Simulation summary

Compound  Space group  System  Theory  Remark  Result  experiment
magnesium boron nitride  P4/mmm  -  HISS  -  calculated min. direct gap 2.302 eV  -
Ca2LaBiO6  R-3  -  r2SCAN+rVV10  doubtful  CBM effective mass 0.94 m_0  -
Y2AlInBr8  P-1  on the lattice of Y2AlInI8  DSH  -  calculated min. direct gap 4.229 eV  -
tantalum pentoxide  Pmmn  +2% uniaxial deformation along [001]  GGA-PBEsol  -  V/N 13.9 Å³/atom  unstrained Ta2O5 (Pmmm): volume 12.73 Å³/atom (diffraction)
KLaSe₂  P6₃/mmc  -  SevenNet-0 (machine-learned potential)  -  arithmetic mean of the Voigt and Reuss shear moduli 15.62 GPa; VRH Young's modulus 40.16 GPa; elastic stiffness coefficient c11 55.51 GPa; elastic stiffness coefficient c12 21.96 GPa; elastic stiffness coefficient c13 19.43 GPa; elastic stiffness coefficient c33 48.98 GPa  -
Zn₂HgAsI₃  Pm  +1.6% equibiaxial strain in (010)  r²SCAN  without LO-TO splitting  highest phonon wavenumber at q = 0 (without LO–TO splitting) 251 cm-1  -
TiAu₅  Cmmm  -  HSEsol  -  calculated energy band gap 0.00 eV  -
indium(I) sulfide  Cmcm  -3% equibiaxial strain in (001)  HSE  without LO-TO splitting  highest phonon wavenumber at q = 0 (without LO–TO splitting) 187 cm-1  -